DFT (r2SCAN) run on rock-salt CdO, ε_biax = +2.4% in the (001) plane finished: calculated density = 7.987 g cm⁻³, mean nearest-neighbour (NN) spacing = 2.299 angstrom, shortest O nearest-neighbour distance = 2.299 angstrom, maximum distance from O to its first-shell neighbors = 2.409 angstrom, out-of-plane strain normal to (001) = -2.282 % [observed: unstrained CdO (rock-salt, Fm-3m): density 8.15 g/cm³]
DFT (r2SCAN) run on Y2RhSi (Amm2) finished: calculated density = 5.847 g cm⁻³, mean nearest-neighbour (NN) spacing = 2.735 angstrom, unit cell dimension a = 4.002 angstrom, lattice constant b = 4.131 angstrom, c-axis lattice parameter = 10.61 angstrom, Rh-site bond length averaged over the 2 nearest neighbours = 2.501 angstrom
DFT (r2SCAN) run on Mg5SeS2Te2 (Imm2) finished: calculated density = 3.151 g cm⁻³, mean nearest-neighbour (NN) spacing = 2.540 angstrom, unit cell dimension a = 4.271 angstrom, lattice constant b = 21.55 angstrom, c-axis lattice parameter = 5.955 angstrom, average distance between Se and its 4 nearest neighbours = 2.588 angstrom
DFT (r2SCAN) run on CaTiN2 (P4/nmm) finished: calculated density = 3.582 g cm⁻³, mean nearest-neighbour (NN) spacing = 2.011 angstrom, unit cell dimension a = 3.779 angstrom, c-axis lattice parameter = 7.528 angstrom, Ti-site bond length averaged over the 5 nearest neighbours = 1.978 angstrom
DFT (r2SCAN) run on Ti2HfZn3 (P4/mmm) finished: calculated density = 8.128 g cm⁻³, mean nearest-neighbour (NN) spacing = 2.726 angstrom, unit cell dimension a = 3.177 angstrom, c-axis lattice parameter = 9.521 angstrom, Hf-site bond length averaged over the 12 nearest neighbours = 2.953 angstrom
DFT (r2SCAN) run on B5P3Sb2 (R3m) finished: calculated density = 4.570 g cm⁻³, mean nearest-neighbour (NN) spacing = 2.025 angstrom, unit cell dimension a = 3.422 angstrom, c-axis lattice parameter = 41.97 angstrom, B-site bond length averaged over the 4 nearest neighbours = 2.099 angstrom
DFT (r2SCAN) run on TlInO2 (R-3m) finished: calculated density = 9.396 g cm⁻³, mean nearest-neighbour (NN) spacing = 2.381 angstrom, unit cell dimension a = 3.335 angstrom, c-axis lattice parameter = 19.34 angstrom, Tl-site bond length averaged over the 6 nearest neighbours = 2.859 angstrom
DFT (r2SCAN) run on Nb4Pd (Fmmm) finished: calculated density = 9.184 g cm⁻³, mean nearest-neighbour (NN) spacing = 2.772 angstrom, unit cell dimension a = 3.395 angstrom, lattice constant b = 4.430 angstrom, c-axis lattice parameter = 22.99 angstrom, Pd-site bond length averaged over the 14 nearest neighbours = 2.958 angstrom
DFT (r2SCAN) run on TlInS (Cmcm) finished: calculated density = 6.824 g cm⁻³, mean nearest-neighbour (NN) spacing = 2.768 angstrom, unit cell dimension a = 3.963 angstrom, lattice constant b = 13.91 angstrom, c-axis lattice parameter = 6.203 angstrom, Tl-site bond length averaged over the 4 nearest neighbours = 3.123 angstrom
DFT (PBEsol) run on Pt10PdAu (C2/m) finished: calculated density = 20.61 g cm⁻³, mean nearest-neighbour (NN) spacing = 2.757 angstrom, unit cell dimension a = 7.861 angstrom, lattice constant b = 7.814 angstrom, c-axis lattice parameter = 6.230 angstrom, conventional-cell β = 108.3 degrees
DFT (r2SCAN) run on K4H2O2BrCl (Pm) finished: calculated density = 2.311 g cm⁻³, mean nearest-neighbour (NN) spacing = 2.040 angstrom, unit cell dimension a = 6.570 angstrom, lattice constant b = 4.227 angstrom, c-axis lattice parameter = 8.318 angstrom, conventional-cell β = 108.0 degrees
DFT (r2SCAN) run on Cu4SnTe4 (I-42m) finished: calculated density = 6.562 g cm⁻³, mean nearest-neighbour (NN) spacing = 2.636 angstrom, unit cell dimension a = 5.987 angstrom, c-axis lattice parameter = 12.47 angstrom, Sn-site bond length averaged over the 10 nearest neighbours = 2.896 angstrom
DFT (PBEsol) run on Ag2TiS3 (Cmc21) finished: calculated density = 4.789 g cm⁻³, mean nearest-neighbour (NN) spacing = 2.308 angstrom, unit cell dimension a = 11.13 angstrom, lattice constant b = 6.683 angstrom, c-axis lattice parameter = 6.709 angstrom, Ti-site bond length averaged over the 4 nearest neighbours = 2.279 angstrom
DFT (r2SCAN) run on Y2Zn2NiPtGe4 (C222) finished: calculated density = 8.162 g cm⁻³, mean nearest-neighbour (NN) spacing = 2.560 angstrom, unit cell dimension a = 5.747 angstrom, lattice constant b = 10.52 angstrom, c-axis lattice parameter = 5.742 angstrom, average distance between Ni and its 4 nearest neighbours = 2.395 angstrom
DFT (r2SCAN) run on ZnHg4SSeTe3 (Cm) finished: calculated density = 7.408 g cm⁻³, mean nearest-neighbour (NN) spacing = 2.622 angstrom, unit cell dimension a = 14.71 angstrom, lattice constant b = 4.406 angstrom, c-axis lattice parameter = 10.86 angstrom, conventional-cell β = 119.8 degrees
hybrid DFT (HSE06) run on K2CdSiS4 (I-42m) finished: calculated density = 2.919 g cm⁻³, mean nearest-neighbour (NN) spacing = 2.472 angstrom, unit cell dimension a = 7.775 angstrom, c-axis lattice parameter = 6.531 angstrom, S-site bond length averaged over the 2 nearest neighbours = 2.363 angstrom
DFT (r2SCAN) run on Ta3Cr2 (I4/mmm) finished: calculated density = 14.01 g cm⁻³, mean nearest-neighbour (NN) spacing = 2.656 angstrom, unit cell dimension a = 3.114 angstrom, c-axis lattice parameter = 15.82 angstrom, Cr-site bond length averaged over the 8 nearest neighbours = 2.671 angstrom
DFT (r2SCAN) run on Ti2Os (P-3m1) finished: calculated density = 10.36 g cm⁻³, mean nearest-neighbour (NN) spacing = 2.689 angstrom, unit cell dimension a = 4.410 angstrom, c-axis lattice parameter = 5.445 angstrom, Ti-site bond length averaged over the 8 nearest neighbours = 2.711 angstrom
DFT (r2SCAN) run on MgInNO (Pmc21) finished: calculated density = 5.042 g cm⁻³, mean nearest-neighbour (NN) spacing = 2.044 angstrom, unit cell dimension a = 3.469 angstrom, lattice constant b = 5.898 angstrom, c-axis lattice parameter = 5.444 angstrom, Mg-site bond length averaged over the 4 nearest neighbours = 2.033 angstrom
DFT (r2SCAN) run on LaSi2NbO8 (I-4) finished: calculated density = 5.385 g cm⁻³, mean nearest-neighbour (NN) spacing = 1.742 angstrom, unit cell dimension a = 4.796 angstrom, c-axis lattice parameter = 11.15 angstrom, La-site bond length averaged over the 8 nearest neighbours = 2.444 angstrom
DFT (PBEsol) run on PbLaO2F (P21/m) finished: calculated density = 6.787 g cm⁻³, mean nearest-neighbour (NN) spacing = 2.376 angstrom, unit cell dimension a = 6.661 angstrom, lattice constant b = 3.928 angstrom, c-axis lattice parameter = 7.869 angstrom, conventional-cell β = 109.3 degrees
DFT (PBEsol) run on LaOs2Si2 (I4/mmm) finished: calculated density = 10.94 g cm⁻³, mean nearest-neighbour (NN) spacing = 2.563 angstrom, unit cell dimension a = 4.188 angstrom, c-axis lattice parameter = 9.966 angstrom, La-site bond length averaged over the 16 nearest neighbours = 3.252 angstrom [observed: a = 4.199 Å]
rVV10 run on InI (Cmme) finished: calculated density = 5.183 g cm⁻³, mean nearest-neighbour (NN) spacing = 3.106 angstrom, unit cell dimension a = 6.057 angstrom, lattice constant b = 6.494 angstrom, c-axis lattice parameter = 7.875 angstrom, In-site bond length averaged over the 6 nearest neighbours = 3.153 angstrom [observed: InI (orthorhombic, Cmcm): density 5.32 g/cm³ (298 K)]
DFT (r2SCAN) run on Zn4CuGaAs (P4/mmm) finished: calculated density = 7.064 g cm⁻³, mean nearest-neighbour (NN) spacing = 2.668 angstrom, Zn-site bond length averaged over the 11 nearest neighbours = 2.787 angstrom